formula, space group, system, functional, remark, volume [Å³/atom], measured
PI3, R-3, at 2 GPa, r²SCAN+D3(BJ), -, 33.7, -
α-tantalum hemicarbide, -, -, PET-MAD-S 1.6 (machine-learned potential), -, 13.8, "volume = 13.77 Å³/atom (293 K, diffraction)"
AlScN2, P3m1, -, MACE-MPA-0 (machine-learned potential), -, 10.0, -
NbP (niobium phosphide), I41md, -, AM05, -, 15.5, -
2H-TaS2, P63/mmc, -, LDA, -, 17.7, volume = 19.18 Å³/atom (diffraction)
cubic spinel cadmium indate, -, -, PET-MAD-S 1.6 (machine-learned potential), -, 13.9, volume = 13.75 Å³/atom (diffraction)
VTi3Si2Ge2, Pm, "(010) biaxial strain, ε = -1.2%", vdW-DF-cx, -, 14.8, -
Sn3C2Ge, I-4m2, +1% [110] uniaxial strain, PBE+D3(BJ), -, 19.9, -
MgZnO2, P3m1, at 8 GPa, PBEsol, -, 11.2, -
InBP2, P3m1, -, PET-OMat-S (machine-learned potential), -, 18.1, -
NiAl4O7, Cmcm, -, PBE+U, -, 11.5, -
Ti2NbWCo8, Pmm2, +1% biaxial strain in the (010) plane, SevenNet-l3i5 (machine-learned potential), -, 12.4, -
Mo4Se3S5, Cm, "(100) biaxial strain, ε = -2.4%", PET-OMat-S+D3(BJ) (machine-learned potential), -, 17.6, -
Ru3Pt, Imm2, "(001) biaxial strain, ε = +0.75%", PBE, -, 14.4, -
Ga2Al3P2As3, Imm2, "(100) biaxial strain, ε = -1%", PET-OMAD-S+D3(BJ) (machine-learned potential), -, 20.9, -
Zr2CoCu, Pm, -, PBEsol, -, 16.4, -
SiGe, Pmma, -, PET-OMat-S (machine-learned potential), -, 21.9, -
c-hafnia, -, -, LDA, -, 10.4, volume = 11.15 Å³/atom (diffraction)
MgHg2Te3, I-4m2, -, r2SCAN, -, 34.9, -
Rb6BiAs, P4/mmm, at 1.5 GPa, PBE+D3, -, 38.1, -
cubic strontium magnesium tungstate, -, "(001) biaxial strain, ε = +1.2%", PET-MAD-S 1.6 (machine-learned potential), -, 12.6, -
graphite (C), P63/mmc, -1% biaxial strain in the (0001) plane, LDA, -, 8.4, unstrained C (P63/mmc): volume = 8.82 Å³/atom (diffraction)
NaLaHf2Se6, Amm2, -, PBE, -, 28.7, -
Mn3Se2, P4mm, -, r2SCAN, doubtful, 20.5, -
RuCuAl4, P4/nmm, -, r2SCAN, -, 16.2, -
InAl3N4, P3m1, at 15 GPa, PBE+D3(BJ), -, 10.9, -
ScAlP2, R-3m, -, PBE, -, 17.6, -
Co3NiSi8, Cmmm, pressure: 10 GPa, GFN1-xTB (tight binding), -, 13.1, -
Pb3S2Se, Immm, -, PBE, -, 28.1, -
FePd, Pm-3m, -, MACE-MPA-0 (machine-learned potential), not the ground state, 14.4, -
SnGe7, Pmm2, "(001) biaxial strain, ε = -1.6%", GFN1-xTB (tight binding), -, 24.8, -
Ni4GeSn, P-6m2, pressure: 2.5 GPa, r2SCAN, -, 12.4, -